Calculated properties

Calculations on zinc-blende SiGe in F-43m (+1.5% biaxial strain in the (001) plane) with SevenNet-0 (machine-learned potential) (remark: without LO-TO splitting) yield a top zone-centre optical mode of 330 1/cm. When Si0.5Ge0.5 (diamond-type random alloy, Fd-3m) is measured, the highest zone-centre phonon is 490 cm⁻¹ (film, 300 K, Raman scattering).
Calculations on GaAl3N4 in P-43m, #215 with DFT (PBEsol) (remark: without LO-TO splitting) yield a top zone-centre optical mode of 703 1/cm.
Calculations on pyrite-type AuSb2 with MACE-MPA-0 (machine-learned potential) (remark: without LO-TO splitting) yield a top zone-centre optical mode of 154 1/cm.
With DFT (PBE), we obtain for Li2AuP in Cmcm (remark: without LO-TO splitting) a top zone-centre optical mode of 421 1/cm.
Calculations on SrMgO2 in P4/mmm with DFT (PBEsol) (remark: without LO-TO splitting) yield a top zone-centre optical mode of 480 1/cm.
With DFT (PBE), we obtain for a sheet of YCl3 (-0.75% biaxial strain in its plane) (remark: without LO-TO splitting) a top zone-centre optical mode of 303 1/cm.
With DFT (PBE), we obtain for W2Mo in P-3m1, #164 (remark: without LO-TO splitting) a top zone-centre optical mode of 226 1/cm.
With DFT (PBE), we obtain for Li2CdPd in Fm-3m, #225 (remark: without LO-TO splitting) a top zone-centre optical mode of 435 1/cm.